First-principles data

[HISS+SOC] tantalum tin oxide Ta2SnO6 (C2/m, #12), (110) surface plane, 7.1 Å thick: E_vac − E_VBM = 6.66 eV
[HSE06] HfZr2S3Se3, neutral V_Zr (site 2 of 2) in a sheet, 27-atom supercell (remark: doubtful): E_vac − E_VBM = 6.85 eV
[HSE06] SrGe2I6 (C2/m, #12), two-dimensional structure, 2 monolayers: E_vac − E_VBM = 6.57 eV
[r2SCAN+D4] potassium bismuth telluride KBiTe2 (R-3m, #166), (11-20) surface plane, 4.5 Å thick: E_vac − E_VBM = 4.61 eV
[HSE06] KLaS2 (R-3m), (11-20) surface, 12.7 Å film: E_vac − E_VBM = 4.99 eV
[HSE06] potassium nickel oxide K2NiO2, (110)-oriented slab, thickness ~11 Å, Mn replacing the outermost Ni atoms: E_vac − E_VBM = 4.04 eV
[HSE06] lithium zirconium oxide Li2ZrO3 (Cmmm, #65), (100) surface plane, 10.5 Å thick: E_vac − E_VBM = 5.99 eV
[PBEsol] PbZrF6, (110) film, about 9 Å thick, with Cl for the outermost F: E_vac − E_VBM = 7.68 eV
[r2SCAN] europium tin fluoride EuSnF7 (P2_1, #4), (001) surface plane, 8.1 Å thick: E_vac − E_VBM = 9.42 eV
[optB86b-vdW] Hf3Zr2Se10, sheet: E_vac − E_VBM = 5.60 eV
[r2SCAN] YSeF (P4/nmm, #129), (101) surface plane, 10.1 Å thick: E_vac − E_VBM = 4.56 eV
[PBEsol] stishovite (SiO2) (P4_2/mnm, #136), (100) surface plane, 8.4 Å thick: E_vac − E_VBM = 8.65 eV; vs experiment: SiO2 (amorphous): ionisation energy 9.4 eV
[HSE06] cadmium mercury sulfide CdHg2S3 (I-4m2, #119), (100) surface plane, 6.2 Å thick: E_vac − E_VBM = 6.13 eV
[PBEsol+SOC] sodium dysprosium selenide NaDySe2 (R-3m, #166), (11-20) surface plane, 4.1 Å thick: E_vac − E_VBM = 4.89 eV
[WC] silver nickel gallium fluoride AgNi2GaF8 (Cmmm, #65), (010) surface plane, 10.1 Å thick: E_vac − E_VBM = 5.95 eV
[r2SCAN] silver zinc gallium sulfide AgZn2GaS4 (I-42m, #121), (100) surface plane, 8.2 Å thick: E_vac − E_VBM = 6.33 eV
[SG4] potassium cadmium zinc arsenide KCd2Zn2As3 (R-3m, #166), (11-20) surface plane, 10.5 Å thick: E_vac − E_VBM = 3.89 eV
[r2SCAN+D4] potassium indium oxide KInO2 (P6_3/mmc, #194), (11-20) surface plane, 8.3 Å thick: E_vac − E_VBM = 4.36 eV
[HLE17] BiInSb2Te6, two-dimensional structure (remark: doubtful): E_vac − E_VBM = 6.36 eV
[HSE06] hexagonal Gd2O2S (P-3m1, #164), (11-20) surface plane, 5.7 Å thick: E_vac − E_VBM = 4.62 eV
[rVV10] zirconium sulfide ZrS2 (R-3m, #166), two-dimensional structure, 1-layer slab: E_vac − E_VBM = 6.60 eV; vs experiment: ZrS2 (P-3m1): ionisation energy 6.9 eV (single crystal, (001) face, photoemission threshold)
[HSE06] yttrium gallium fluoride YGaF6 (Fm-3m, #225), (001) surface plane, 16.2 Å thick: E_vac − E_VBM = 10.33 eV
[PBEsol] sodium oxide NaO (Cmce, #64), (110) surface plane, 8.6 Å thick: E_vac − E_VBM = 3.20 eV
[HSE06] matlockite-type BaFCl (P4/nmm, #129), (100) surface plane, 6.5 Å thick: E_vac − E_VBM = 6.63 eV
[LDA] Ga2Si2O7 (P2_1/c, #14), (010) surface plane, 14.1 Å thick: E_vac − E_VBM = 7.95 eV
[PBEsol] francium gold selenide FrAuSe (Cmcm, #63), (100) surface plane, 14.6 Å thick: E_vac − E_VBM = 4.11 eV
[vdW-DF] strontium calcium oxide Sr4CaO5 (I4/m, #87), (110) surface plane, 22.6 Å thick: E_vac − E_VBM = 3.00 eV
[HSE06] TlHClBr (Cm), (010) surface, 15.0 Å film: E_vac − E_VBM = 6.61 eV
[HSE06+D3] Re2SSe2Te (P-1, #2), two-dimensional structure, 2 monolayers: E_vac − E_VBM = 5.50 eV
[r2SCAN] potassium lead tin selenide K2PbSn2Se4 (C2/m, #12), (010) surface plane, 8.3 Å thick: E_vac − E_VBM = 4.07 eV
[HSE12s+SOC] CuAsSe2 (Pnma), sheet, 1 layer: E_vac − E_VBM = 4.93 eV
[HSE06] BiSbSeTe2, Ge substituting for Sb in a sheet, 1 in 7 (remark: doubtful): E_vac − E_VBM = 5.57 eV